Formula	Space group	Functional	Result	observed
Bi2Ge3S6	C2/m	HSE06 with spin–orbit coupling	undoped conductivity over relaxation time (third, 300 K) 0.00028 ×10¹⁸ per Ω m s; undoped conductivity over relaxation time (third, 600 K) 0.033 ×10¹⁸ per Ω m s; undoped conductivity over relaxation time (third, 900 K) 0.21 ×10¹⁸ per Ω m s	-
R-3m Bi2Te3(0001) on I-42d AgInTe2(110)	-	r²SCAN+rVV10 with HSE06 band edges	valence offset (film less substrate) -0.05 eV; conduction offset (film less substrate) -0.77 eV	-
coulsonite (FeV2O4)	-	r²SCAN0	formation energy -2.79 eV/atom	-
tenorite (CuO)	-	B3LYP	volume 11.2 Å³/atom	volume = 10.13 Å³/atom (diffraction)